With RPBE, we obtain for LaBiGa<sub>2</sub>O<sub>6</sub> in R32 an electron effective mass of 0.42 m_e. With DFT (PBEsol), we obtain for rock-salt zirconium carbide in Fm-3m (under 20 GPa) (remark: without LO-TO splitting) a highest zone-center phonon of 506 cm-1. Measurements on ZrC (Fm-3m) at ambient pressure find a zone-centre TO phonon of 13 THz (zone-centre optical mode, TO and LO not distinguished). With SevenNet-0 (machine-learned potential), we obtain for Li6CoCl8 in Fm-3m (-0.8% biaxial strain in the (111) plane) an energy relative to the unstrained cell of 0.455 meV/atom and a mean in-plane stress, positive in tension of -0.510 GPa. With DFT (PBEsol), we obtain for Ba<sub>3</sub>HfTi<sub>2</sub>O<sub>9</sub> in Cm ((001) in-plane biaxial strain of -0.75%) an energy relative to the unstrained cell of 1.649 meV/atom and a mean in-plane stress, positive in tension of -2.551 GPa. With r2SCAN meta-GGA, we obtain for TiAlO₃ in R3c (remark: doubtful: it includes the strain energy of another functional's geometry) a formation energy of -3.11 eV/atom. Calculations on thortveitite-type magnesium pyroarsenate in C2/m with PBE0 yield a calculated band gap of 5.89 eV. With DFT (PBE), we obtain for HfV<sub>6</sub>In<sub>6</sub> in Cmmm a formation energy of 0.11 eV/atom. With r2SCAN meta-GGA, we obtain for ordered PbS<sub>0.5</sub>Se<sub>0.5</sub> in Amm2 a calculated band gap of 1.19 eV. When PbS0.5Se0.5 (alloy, Fm-3m) is measured, the band gap is 0.33 eV (300 K). With DFT (PBEsol), we obtain for rhombohedral cesium germanium iodide a hole mass (harmonic mean over directions) of 0.052 m_e. Calculations on ordered Ga<sub>0.25</sub>Al<sub>0.75</sub>N in P-43m ((001) in-plane biaxial strain of -2%) with DFT (PBEsol) yield a density of 4.090 g/cm³, a mean distance to the nearest neighbour of 1.890 Å, a shortest distance from Al to its first shell of neighbours of 1.883 Å, a longest distance from Al to its first shell of neighbours of 1.884 Å and a strain normal to the (001) plane of 2.104 %. Calculations on Nd<sub>6</sub>Ni<sub>2</sub>Si<sub>3</sub> in Pm with DFT (PBE) yield a lattice constant a of 11.68 Å, a lattice constant b of 4.488 Å, a lattice constant c of 11.74 Å and a β of the conventional cell of 118.9 °. With SCAN, we obtain for PtNi<sub>5</sub>Ge<sub>2</sub>Si<sub>4</sub> in Pm a density of states within about 0.4 eV of the Fermi level of 0.263 states/eV per atom.